First-principles data

1. B35 FeGe: HISS calculated energy gap 0.00 eV [experimental value: band gap = 0 eV (hexagonal kagome (CoSn type), metallic, no gap)]
2. cubic intermetallic HfZrMo$_2$ [Fm-3m], lattice parameters set to HfTaMo$_2$ values: HSE06 (remark: doubtful: the average over energy may be far from the value at the Fermi level itself, and can even change the other way) average DOS within approximately ±0.2 eV of the Fermi level 1.345 states/eV per atom
3. CdSiP$_2$ chalcopyrite, under an applied pressure of 1 GPa: evGW0@r2SCAN calculated min. direct gap 1.910 eV [experimental value: CdSiP2 (chalcopyrite, I-42d) at ambient pressure: smallest direct gap = 2.75 eV (300 K, electroreflectance)]
4. Rh2CuAl [P4mm]: HISS average DOS within approximately ±0.2 eV of the Fermi level 0.402 states/eV per atom, avg. Fermi velocity v$_F$ 6.133 10⁵ m/s